compound, space group, case, observed, functional, remark, result
Ni, Pm-3n, -, Ni (Fm-3m): refractive index = 1.82 (at 620 nm), r²SCAN, -, reflectance (589 nm) 58.89 %; optical constant n at 589 nm 2.723; extinction coefficient k at 589 nm 3.554; optical constant n at 193 nm 1.044; extinction coefficient k at 193 nm 2.119
UPd2Al3, P6/mmm, -, -, GGA-PBEsol, not the ground state, magnetic moment per atom 0.35 μ_B/atom
CrPt2Cd, P4/mmm, -1.2% uniaxial strain parallel to [110], -, r²SCAN, -, magnetic moment per atom 0.00 μ_B/atom
MnPt, Amm2, -, "MnPt (P4/mmm): ordered moment = 4.3 μB (for Mn, neutron diffraction)", optPBE-vdW, not the ground state, DOS within ~0.2 eV of E_F 0.862 states/eV per atom; spin polarization around the Fermi energy -7.13 %; maximum spin magnetic moment on a single atom 3.776 μB
InAl5SbAs5, Pmm2, -, -, GGA-PBEsol, -, "isotropic aggregate V_P 5.170 km s⁻¹; speed of sound (shear waves, polycrystal) 2.869 km s⁻¹; θ_D from elastic constants 326.7 K"
La3Cu3Sb4, I-43d, "+1.5% biaxial strain parallel to (110), zero out-of-plane strain", -, HSE, -, calculated band gap E_g 0.51 eV
Ti4Si2CN, P-3m1, -, -, r²SCAN, -, DOS within ~0.2 eV of E_F 0.374 states/eV per atom; VRH shear modulus G 127.1 GPa; VRH-averaged elastic modulus E 309.4 GPa; second-order elastic constant C11 313.6 GPa; second-order elastic constant C12 93.52 GPa; second-order elastic constant C13 119.2 GPa
Sr2FeAsO6, I4/m, non-spin-polarized, -, r²SCAN, -, reflectance (589 nm) 15.73 %; optical constant n at 589 nm 2.106; extinction coefficient k at 589 nm 0.591; optical constant n at 193 nm 1.683; extinction coefficient k at 193 nm 0.660
HfZrVS6, Cm, non-spin-polarized, -, BEEF-vdW, doubtful: it includes the strain energy of another functional's geometry, energy difference E − E_FM (reference initialized as FM) 139.8 meV per V atom
Pb4CdSe2Te3, R3m, -, -, MACE-MPA-0 (machine-learned potential), -, VRH shear modulus G 13.78 GPa; VRH-averaged elastic modulus E 37.16 GPa; second-order elastic constant C11 56.13 GPa; second-order elastic constant C12 35.99 GPa; second-order elastic constant C13 30.98 GPa; second-order elastic constant C33 59.03 GPa
CaMn2C2, Fddd, spins antiparallel between neighbouring (010) planes, -, DFT-LDA, -, magnetic moment per atom 0.00 μ_B/atom
hexagonal-diamond Ge, P63/mmc, -, -, r2SCANh, -, calculated band gap E_g 0.52 eV
CaCu2As2, P4/nmm, -, -, SevenNet-0 (machine-learned potential), -, "second-order elastic constant C44 9.20 GPa; Poisson's ratio (Hill) 0.426; isotropic aggregate V_P 4.123 km s⁻¹; speed of sound (shear waves, polycrystal) 1.479 km s⁻¹; θ_D from elastic constants 191.0 K"
Ti4FeAu3, P4/mmm, +1.5% (110) biaxial strain, -, GGA-PBEsol, -, DOS within ~0.2 eV of E_F 1.130 states/eV per atom; energy relative to the unstrained structure 3.633 meV/atom; average in-plane stress (tensile positive) 2.612 GPa
Fe2Ru9Zn, P4/mmm, -, -, rMS-RPBEl, -, magnetic moment per atom 0.17 μ_B/atom
Cs3K2AuBi2, R-3m, -, -, r²SCAN, -, electron band mass 0.18 mₑ
Sc2SeTe2, R3m, -2.4% (0001) biaxial strain, -, r2SCAN+rVV10, -, electron band mass 0.47 mₑ
LaZnPS, R-3m, -, -, GGA-PBEsol, -, formation energy from the elements -1.18 eV per atom
Sr4Cu6AlGa, Fmm2, -, -, PET-OMAD-S (machine-learned potential), -, "VRH shear modulus G 22.79 GPa; VRH-averaged elastic modulus E 59.04 GPa; Poisson's ratio (Hill) 0.295; isotropic aggregate V_P 3.914 km s⁻¹; speed of sound (shear waves, polycrystal) 2.109 km s⁻¹; θ_D from elastic constants 248.8 K"
NbOI2, C2/m, -, -, rev-vdW-DF2, doubtful, hole effective mass (harmonic mean over directions) 1.922 mₑ
Hf3Ge2, P4/mbm, at p = 5 GPa, -, GGA-PBEsol, -, DOS within ~0.2 eV of E_F 0.671 states/eV per atom
NaAuH2S2, Pm, on the lattice of NaAgH2S2, -, SCAN, -, hole effective mass (harmonic mean over directions) 1.340 mₑ
Cd8S5Se2Te, P3m1, -, -, sX-LDA, -, calculated band gap E_g 0.25 eV
TiZnAl, P63/mmc, -, -, HSE, -, bulk modulus 117 GPa
LaFeSi, P4/nmm, -1.5% (100) biaxial strain, "unstrained LaFeSi (tetragonal layered 111-type, P4/nmm): a = 4.11, c = 7.16 Å (powder X-ray diffraction)", r²SCAN, -, lattice constant c 7.128 Å; crystallographic density D_x 6.280 g/cm^3; average nearest-neighbor distance 2.518 Å; distance from silicon to the closest atom in its first coordination shell 2.293 Å; longest center-to-vertex distance in the Si coordination polyhedron 2.318 Å; ε_⊥ (normal to the (100) plane) 0.771 %
CuInSb, I4mm, -, -, r2SCAN+SOC, doubtful: it includes the strain energy of another functional's geometry, formation energy from the elements 0.21 eV per atom
Y2Cr2CSi2, C2/m, -, -, GGA-PBEsol, -, volume per atom 15.5 Å³ per atom
Sr2Au2PAs, P-6m2, "+2.4% [11-20] uniaxial strain, lateral dimensions fixed", -, PBEsol+D3, -, energy relative to the unstrained structure 6.263 meV/atom; σ_uniaxial (tensile > 0) 3.578 GPa
TaW6Co, P4/mmm, -, -, BLYP, -, DOS within ~0.2 eV of E_F 0.727 states/eV per atom; spin polarization around the Fermi energy -17.38 %; maximum spin magnetic moment on a single atom 1.198 μB
NbCo6Ti5, Cmmm, -, -, r²SCAN, doubtful, volume per atom 13.5 Å³ per atom
BaCu4Se3, Cmcm, "+3% biaxial strain in the (100) plane, other dimensions held", -, r²SCAN, doubtful, energy relative to the unstrained structure 12.49 meV/atom
MgAgAs-type ErNiSb, -, -, volume = 20.55 Å³/atom (diffraction), GGA-PBEsol, -, volume per atom 20.4 Å³ per atom